Calculations on sillenite Bi12TiO20 with r2SCANh yield a volume of 16.1 Å³/atom. As measured, it has a volume of 16.09 Å³/atom (293 K, diffraction).

Calculations on columbite NiNb2O6 (based on the r²SCAN + U crystal structure) with PBEsol with its own U and V yield a spin contribution to the Ni magnetic moment of 1.72 μB.

With optB86b-vdW, we obtain for perovskite YTiO3 (Pnma, #62) a net magnetic moment μ of 0.20 μ_B/atom. Experimentally, it has a saturation moment per atom of 0.16 μB (orthorhombic GdFeO3-type perovskite, single crystal, magnetometry).

Calculations on trigonal Cs3Sb2Cl9 (P321, #150) with PBE yield a cell length a of 7.858 angstrom and a lattice parameter c of 9.488 angstrom. Measurements on Cs3Sb2Cl9 (P321) find a = 7.633, c = 9.345 Å (diffraction).

Calculations on rocksalt ZrC with r2SCAN0 yield an incompressibility of 242 GPa. As measured, it has a bulk modulus of 227.9 GPa (NaCl type).

With revPBE, we obtain for Heusler Mn2VAl (Fm-3m) a ΔEf of -0.30 eV atom⁻¹.

Calculations on marcasite-type RuAs2 (Pnnm) with HSEsol yield a ΔEf of -0.63 eV atom⁻¹.

With LDA, we obtain for L12 LuPt3 (Pm-3m) a net magnetic moment μ of 0.00 μ_B/atom.